Task: estimate the GW (G0W0@LDA) result for zinc-blende GaP ((001)-plane biaxial strain: +1.6%).
Answer: computed smallest direct gap 2.396 eV
In the lab, unstrained GaP (F-43m) shows a smallest direct gap of 2.78 eV (E0 end point of the alloy series).

Q: What does mBJ give for AlBNAs (R3m) (at a pressure of 4 GPa)?
A: The computed smallest direct gap is 1.561 eV.

Q: What does HSEsol give for TiSi₃C₄ (P4̄m2)?
A: The computed smallest direct gap is 2.178 eV.

Q: What does PBE0 give for rock-salt BaS (Fm3̄m) (+1.5% biaxial strain parallel to (111), zero out-of-plane strain)?
A: The computed smallest direct gap is 4.126 eV.
Experiment gives unstrained BaS (NaCl structure, Fm-3m) a smallest direct gap of 3.94 eV (2 K, at X).

Task: estimate the HSE result for ordered Si₀.₅Sn₀.₅ (P6̄m2) ((0001)-plane biaxial strain: +0.75%).
Answer: computed smallest direct gap 0.616 eV

Task: estimate the GLLB-SC result for TlYS₂ (R3̄m) (lattice parameters set to KYS₂ values).
Answer: computed smallest direct gap 3.622 eV

Q: What does HSE06@PBE give for layered LiRhO2 (R-3m)?
A: The computed smallest direct gap is 3.295 eV.

Task: estimate the PBE0@PBE result for NaCl-type RbI.
Answer: computed smallest direct gap 5.617 eV
As measured, it has a band gap of 6.1 eV (rocksalt).

Task: estimate the GGA-PBEsol result for InGaBP₃ (Imm2).
Answer: computed smallest direct gap 0.344 eV

Task: estimate the GW (G0W0@PBEsol) result for alpha-GeTe (at a pressure of 4.5 GPa) (remark: doubtful: the gap is so narrow that the bands may be crossed or inverted).
Answer: computed smallest direct gap 0.094 eV

Task: estimate the r²SCAN result for MgZnO2 (P-4m2).
Answer: computed smallest direct gap 2.510 eV
In experiments on MgZnO2 (alloy, P63mc), the band gap is 4.5 eV (film).

Task: estimate the PBE0@PBE result for HfPtSi (F-43m) (+0.75% biaxial strain in the (111) plane).
Answer: computed smallest direct gap 3.350 eV